PbZn4S4Te [R3m, no. 160] by PET-MAD-S 1.6 (machine-learned potential) → volume 23.7 Å³/atom
LaTeCl [Pmmn, no. 59] by HSE06+D3(BJ) → volume 35.3 Å³/atom
Ti6TeSe3 [Amm2] by rVV10 → volume 20.2 Å³/atom
Ga2TaNbO8 [Cmmm, no. 65] by r2SCAN meta-GGA → volume 10.9 Å³/atom
diniobium carbide [P-3m1, no. 164], -2.4% uniaxial strain along [0001] by DFT (PBEsol) → volume 13.6 Å³/atom
Sc3Ru2Rh [P-3m1, no. 164] by DFT-LDA → volume 15.5 Å³/atom
Heusler NbRu2Al, +0.5% uniaxial strain along [111] by AM05 → volume 14.4 Å³/atom; vs measured: unstrained NbRu2Al (Fm-3m): volume 14.43 Å³/atom (diffraction)
Ir2PdGa3 [P4/mmm, no. 123] by r2SCAN+SOC → volume 14.1 Å³/atom
ScIn3GaN5 [R3m, no. 160], -1.5% biaxial strain in the (0001) plane by PET-MAD-S 1.6+D3(BJ) (machine-learned potential) → volume 14.1 Å³/atom
CaMgLa2 [Fm-3m, no. 225] by r2SCAN+SOC → volume 35.0 Å³/atom
NaBiSSe [R3m] by DFT (PBEsol) → volume 24.9 Å³/atom
InNH2 [R3m, no. 160] by r2SCAN+D4 → volume 13.1 Å³/atom
Ca3LaCd4Si4 [C2/m, no. 12] by DFT (PBEsol) → volume 22.7 Å³/atom
MoPt5 [Cmmm] by EAM (force field) → volume 15.2 Å³/atom
Ca2HgO2Cl2 [C2/m, no. 12] by r2SCAN meta-GGA → volume 20.7 Å³/atom
Cu3Ga2 [C2/m] by DFT (PBEsol) → volume 12.7 Å³/atom
WTi2Pt [P4/mmm, no. 123] by r2SCAN meta-GGA → volume 15.5 Å³/atom
AlB3Sb3As [Cm, no. 8] by DFT (PBEsol) → volume 19.1 Å³/atom
ScHfGa6 [P4/mmm, no. 123] by MS2 → volume 16.7 Å³/atom
In2AlNSb2 [P3m1, no. 156], at 2 GPa by PET-OMat-S (machine-learned potential) → volume 25.7 Å³/atom
BaAu2GeTe4 [I222, no. 23] by HSE06 hybrid DFT → volume 34.3 Å³/atom
Y2RuZn [P4/mmm] by revTPSS → volume 20.5 Å³/atom
BaLaCu2Zn2 [P-3m1, no. 164] by DFT (PBEsol) → volume 22.9 Å³/atom
Cs2HgBr [Cmcm, no. 63] by DFT (PBEsol) → volume 48.6 Å³/atom